First-principles data

- RbBeVO4 (F-43m): r2SCAN stabilisation energy of the self-trapped hole relative to the delocalised hole 0.38 eV, position of the hole polaron level relative to the valence band edge 0.99 eV
- Ba3Pd8 (R3m), H at an interstitial site (H(i)): BEEF-vdW E_bind (single H interstitial) 0.51 eV, volume occupied by a single inserted H atom 3.5 Å³, net spin moment change of the simulation cell after inserting one hydrogen atom 0.00 μB
- Th3O4Se2 (I4/mmm): r2SCAN ΔH_f -3.55 eV per atom
- BaCaPb (Pnma): r2SCAN density ρ 5.47 g/cm^3, energy above the convex hull of competing phases -54 meV/atom, E_coh 3.10 eV per atom
- I2O6RbTl (R3m): r2SCAN average volume per atom 18.6 A^3/atom
- SrIF (P4/nmm): rev-vdW-DF2 ΔH_f -2.97 eV per atom
- Tc3As7 (Im-3m), (211) surface, another cut: r2SCAN specific surface energy 0.86 J m⁻²
- La2Pt2In (P4/mbm): r2SCAN average volume per atom 24.8 A^3/atom
- alpha-NaFeO2-type BiKSe2: r²SCAN+rVV10 density ρ 5.62 g/cm^3, energy above the convex hull of competing phases -66 meV/atom, E_coh 3.15 eV per atom
- CAN-GaPO4 (315 K, 8 bar): PBE-D3(BJ) framework energy above the quartz analogue 10.3 kJ/mol per T
- TlCu3Se2 (R3m): r2SCAN density ρ 7.46 g/cm^3, energy above the convex hull of competing phases 80 meV/atom, E_coh 3.32 eV per atom
- CdGa2O4 (Pnma), neutral missing O atom (VO): r2SCAN total magnetic moment difference (cell with one vacancy minus perfect cell) 0.00 μB
- Au3CsLa2Si3 (P-6m2), (0001)-oriented surface, alternative slab cut: PBE specific surface energy 0.51 J m⁻²
- Si: the Si(001) surface with 1 B, 2 Cl and 2 H added, structure 411cba: our DFT code (PBEsol) total energy change from the initial state -0.31 eV
- GaAs: GaAs with 3 As added, in charge state −1, structure b91587: r2SCAN total energy change from the initial state -1.34 eV
- Al4CON2 (I-4): HSE06 magnetization M 0.00 μ_B/atom
- H2N-Si-O-Si-CN surface dimer (ε = +0.5%): Quantum ESPRESSO (PBE, equivalent core) ΔE_B(N 1s) -0.20 eV, left-atom Si 2p BE shift 1.39 eV, Si 2p core-level shift of the right atom 1.61 eV
- CaMgSi (Pnma): r2SCAN density ρ 2.25 g/cm^3, energy above the convex hull of competing phases -80 meV/atom, E_coh 3.33 eV per atom
- CdTe with 10^18.5 silver dopant atoms per cubic centimetre, synthesized at 700 °C with the anion share set to 0.9: VASP (PBEsol with hybrid band edges) log10 of the p-type carrier density in 1/cm³ 17.19, acceptor ionization energy 0.0983 eV, decimal logarithm of the solubility in atoms per cubic centimetre 20.00, thermodynamic supersaturation -0.254 eV
- FeMnSiTa (F-43m): r2SCAN compression modulus 270 GPa
- Ba2IP7 (P21/m): HSE06 theoretical direct gap E_g^dir 2.55 eV
- Cu4S4Ti (I-42m): r²SCAN+rVV10 average volume per atom 16.9 A^3/atom
- BaNiSn3 (I4mm): PBE average volume per atom 26.2 A^3/atom
- double perovskite Ba2MoO6Zn: r2SCAN density ρ 6.62 g/cm^3, energy above the convex hull of competing phases -6 meV/atom, E_coh 5.41 eV per atom
- 2H-MoS2 (P63/mmc): r²SCAN+D4 average volume per atom 18.2 A^3/atom; vs expt.: volume = 17.73 Å³/atom (diffraction)
- As2CdO8Th (I-4m2): r²SCAN+rVV10 maximum eigenvalue of the hole effective-mass tensor 4.29 mₑ, energy separation to the next band at the valence band maximum 0.16 eV, minimum CB to CB+1 separation ΔE_min around the CBM 2.09 eV, minimum energy spacing between the highest and second-highest valence bands near the band edge 0.01 eV
- C6Cs (R-3m): r²SCAN+rVV10 magnetization M 0.00 μ_B/atom
- MgO8Sb2Zr (P2): r2SCAN magnetization M 0.00 μ_B/atom
- Pd on Pd(100), at 325 K and 0.003 ML/s: PBE terrace migration energy E_m 0.730 eV, activation barrier for downward interlayer transport 0.856 eV
- AuInCl6 (C2), no spin: r²SCAN+rVV10 density ρ 4.07 g/cm^3, E_coh 2.71 eV per atom
- AcN (Fm-3m): r²SCAN+rVV10 average volume per atom 21.0 A^3/atom
- N4Zr3 (P2/c): r2SCAN magnetization M 0.00 μ_B/atom